Calculated properties

PET-OMat-S (machine-learned potential) predicts that Al₂Pt₅Sc (space group #139) has a mean atomic volume of 15.4 Å³/atom. DFT (LDA) predicts that Pd₂MgCa₂ (space group #71) (+2.4% biaxial strain in the (001) plane, other dimensions held) has a N(E) within ~0.2 eV of E_F of 0.414 states/eV per atom, an E_strain of 13.14 meV atom⁻¹ and a half-trace of the in-plane stress tensor (compression negative) of 3.855 GPa. HISS gives HfCo₂Si₂ (space group #139) (+2% biaxial strain in the (110) plane) a calculated VBM–CBM gap of 0.00 eV. GW (G0W0@r2SCAN) gives cristobalite-type BAsO₄ (-2.4% biaxial strain in the (110) plane) a calculated smallest direct gap of 8.393 eV. r2SCAN+SOC predicts that Hf2Nb2CN (space group Cmmm) (on the lattice of Hf2Zr2CN) has a N(E) within ~0.2 eV of E_F of 0.519 states/eV per atom. rev-vdW-DF2 predicts that r-BN (space group #160) (-2% uniaxial strain along [11-20]) has a calculated smallest direct gap of 4.682 eV. As measured, BN (hexagonal (layered), P63/mmc) has a smallest direct gap of 6.42 eV (film, 300 K, photocurrent excitation spectroscopy). DFT (LDA) gives ZnInY₄ (space group #123) (on the lattice of Y4AuZn) a N(E) within ~0.2 eV of E_F of 1.165 states/eV per atom. hybrid DFT (HSE06) predicts that Al₂NbNi (space group #123) (remark: doubtful: it includes the strain energy of another functional's geometry) has a ΔE_f of -0.45 eV atom⁻¹. hybrid DFT (HSE06) predicts that Heusler Co₂MnGe (+1.6% uniaxial strain along [111]) has a mean atomic volume of 11.9 Å³/atom. hybrid DFT (HSE06) predicts that In₃Nb₂HfTi₆ (space group #65) (-1.2% biaxial strain in the (001) plane) has a N(E) within ~0.4 eV of E_F of 0.742 states/eV per atom, an E_strain of 2.833 meV atom⁻¹ and a half-trace of the in-plane stress tensor (compression negative) of -1.974 GPa. hybrid DFT (HSE06) predicts that NbMoSi4 (space group C2/m) has a Θ_D (elastic) of 711.8 K. DFT-PBEsol gives SrBaZnN2 (space group I4mm) (remark: without LO-TO splitting) a highest optical phonon frequency at Γ of 664 cm^-1. DFT (LDA) gives chalcopyrite SnZnAs₂ (+0.5% biaxial strain in the (001) plane) an E_strain of 0.352 meV atom⁻¹ and a half-trace of the in-plane stress tensor (compression negative) of 0.463 GPa. DFT-PBEsol predicts that Sn₂Ge₂SSe₃ (space group #160) (-1.5% uniaxial strain along [11-20]) (remark: doubtful: it relaxed to a cell whose proportions differ from the given one's by over 8%) has a mean atomic volume of 23.3 Å³/atom. r2SCAN+SOC gives In₂ScTe₂S₂ (space group #8) a ΔE_f of -0.92 eV atom⁻¹. SCAN+rVV10 gives TiCdO₃ (space group #36) (remark: doubtful: it includes the strain energy of another functional's geometry) a ΔE_f of -2.52 eV atom⁻¹. As measured, TiCdO3 (hexagonal, R-3) has a formation enthalpy of -1186.6 kJ/mol, or -2.4597 eV/atom (298 K). DFT-PBEsol gives Ga₂In₂As₃Sb (space group #156) a calculated VBM–CBM gap of 0.00 eV. hybrid DFT (HSE06) predicts that Zn₂MgSeTe₂ (space group #119) (remark: doubtful: two programs disagree under PBEsol) has a unit-cell parameter c of 18.43 Å. DFT-PBEsol gives InKMg₂S₄ (space group #121) a C33 of 24.33 GPa, a C44 of 16.56 GPa, a Poisson's ratio from the Hill-averaged bulk and shear moduli of 0.344, a polycrystalline longitudinal sound velocity of 4.217 km s⁻¹, an isotropic aggregate V_S of 2.059 km s⁻¹ and a Θ_D (elastic) of 236.8 K. r2SCAN+SOC predicts that Ga₅InP₄As₂ (space group #1) has a calculated VBM–CBM gap of 1.40 eV. DFT-PBEsol gives Na₂KSb (space group #225) a lattice parameter along the a axis of 7.686 Å, a theoretical density of 3.026 g/cm³ and an average nearest-neighbor distance ⟨d_NN⟩ of 3.328 Å. Measurements on it find a = 7.727 Å (X-ray diffraction). hybrid DFT (HSE06) predicts that Cd2SnO4 (space group Pbam) has a lattice parameter along the a axis of 5.568 Å, a length of lattice vector b of 9.969 Å, a unit-cell parameter c of 3.194 Å, a theoretical density of 7.634 g/cm³, an average nearest-neighbor distance ⟨d_NN⟩ of 2.123 Å and an average distance between Sn and its 6 nearest neighbours of 2.082 Å. As measured, Cd2SnO4 (Pbam) has a = 5.546, b = 9.888, c = 3.193 Å (diffraction, on the paper's own axes). OFR2 gives ZnRu₃SiGe (space group #139) (remark: doubtful: it includes the strain energy of another functional's geometry) an energy of mixing ΔE_mix (reference states: Ru₃ZnSi₂ and Ru₃ZnGe₂, both in space group P4/mmm) of 13.38 meV atom⁻¹. DFT (r2SCAN) gives Hg₂CuBS₄ (space group #82) (-0.75% uniaxial strain along [100]) a calculated VBM–CBM gap of 0.43 eV. SevenNet-l3i5 (machine-learned potential) predicts that Mg2Zn2HfSnO8 (space group C2/m) has an incompressibility of 136 GPa. PET-OMAD-S (machine-learned potential) gives GaInSb₂ (space group #156) a C44 of 18.46 GPa, a Poisson's ratio from the Hill-averaged bulk and shear moduli of 0.293, a H_V (empirical estimate) of 3.161 GPa, a polycrystalline longitudinal sound velocity of 3.565 km s⁻¹, an isotropic aggregate V_S of 1.927 km s⁻¹ and a Θ_D (elastic) of 202.7 K. DFT (r2SCAN) predicts that Zn₂AgV (space group #123) has a phonon contribution to the basal-plane electrical resistivity at 300 K of 18.09 micro-ohm cm, a 300 K lattice-scattering resistivity along c of 24.90 micro-ohm cm, a λ_ep of 0.371 and an electronic mean free path ℓ at 300 K of 6.516 nm. DFT (r2SCAN) predicts that Ni₂TiZrGe₄ (space group #99) has a lattice parameter along the a axis of 3.747 Å, a unit-cell parameter c of 8.733 Å, a theoretical density of 7.410 g/cm³, an average nearest-neighbor distance ⟨d_NN⟩ of 2.537 Å, a d_min(Ti–first shell) of 2.740 Å and a longest Ti bond length in the first coordination shell of 2.844 Å. DFT (r2SCAN) gives Ag4SiGeSe2S4 (space group Cm) a calculated VBM–CBM gap of 0.33 eV. PBEsol+U predicts that Ti₂Hf₂O (space group #123) (-1% uniaxial strain along [110]) has a N(E) within ~0.2 eV of E_F of 0.717 states/eV per atom, an E_strain of 1.252 meV atom⁻¹ and a uniaxial stress (tension positive) of -2.259 GPa. DFT-PBEsol predicts that AlScN₂ (space group #156) has a mean atomic volume of 12.2 Å³/atom. hybrid DFT (HSE06) gives HfS (space group #109) (-2% biaxial strain in the (001) plane) a calculated VBM–CBM gap of 0.16 eV.